DFT results

1. tetragonal LiNaAsPN<sub>4</sub> (space group I-4, tetragonal), uniaxial [001] strain of +1.5%: DFT (PBEsol) effective mass of electrons 0.52 m_e
2. face-centered cubic Pt: SCAN C44 36.87 GPa, Poisson's ratio (Voigt–Reuss–Hill average) 0.439, longitudinal sound velocity v<sub>l</sub> (polycrystalline) 3.970 km s⁻¹, polycrystalline transverse sound velocity 1.312 km s⁻¹, θ<sub>D</sub> from elastic constants 181.1 K; vs experimental value: C44 76.5 GPa (fcc), Poisson's ratio 0.38 (293 K), longitudinal speed of sound 4.08 km/s (polycrystal), transverse speed of sound 1730 m/s (293 K), Debye temperature 234 K (fcc, bulk value)
3. Si2GeSn (space group R3m): DFT (PBEsol) mean atomic volume 24.0 Å³ per atom
4. NaLiS2 (space group P-6m2): PW91 (remark: doubtful: it includes the strain energy of another functional's geometry) energy difference ΔE with respect to the P3m1 arrangement having 50% dissimilar-atom pairs 0.294 meV/atom
5. trigonal Hf<sub>2</sub>TaS<sub>4</sub>Se<sub>2</sub> (space group P-3m1, trigonal): PBE+D3(BJ) mean atomic volume 21.4 Å³ per atom
6. hexagonal V<sub>2</sub>La<sub>3</sub>B<sub>3</sub>C<sub>3</sub> (space group P6<sub>3</sub>/m, hexagonal): DFT (PBE) lattice constant a 8.820 angstrom, c-axis length 5.218 angstrom
7. cubic AlIr (space group Pm-3m, cubic), fixed NiAl cell: DFT (PBE) bulk modulus B 393 GPa
8. rhombohedral Mn<sub>15</sub>Gd<sub>2</sub>Ho<sub>3</sub> (space group R-3m, rhombohedral): PBE+U lattice constant a 5.858 angstrom, c-axis length 35.11 angstrom
9. monoclinic MgSnGe<sub>2</sub>N<sub>4</sub> (space group Cm, monoclinic), biaxially strained by -1.2% in the (001) plane: DFT (PBEsol) theoretical min. direct gap 1.279 eV
10. trigonal InScN<sub>2</sub> (space group P-3m1, trigonal): PET-MAD-S 1.6 (machine-learned potential) formation energy -1.08 eV/atom
11. hexagonal TaB<sub>2</sub>: MS2 (remark: doubtful: it includes the strain energy of another functional's geometry) formation energy -0.62 eV/atom; vs experimental value: formation enthalpy -209.3 kJ/mol (298 K)
12. hexagonal VW<sub>3</sub>S<sub>8</sub> (space group P-6m2, hexagonal): PBE+D3(BJ) magnetic moment 0.07 μB per atom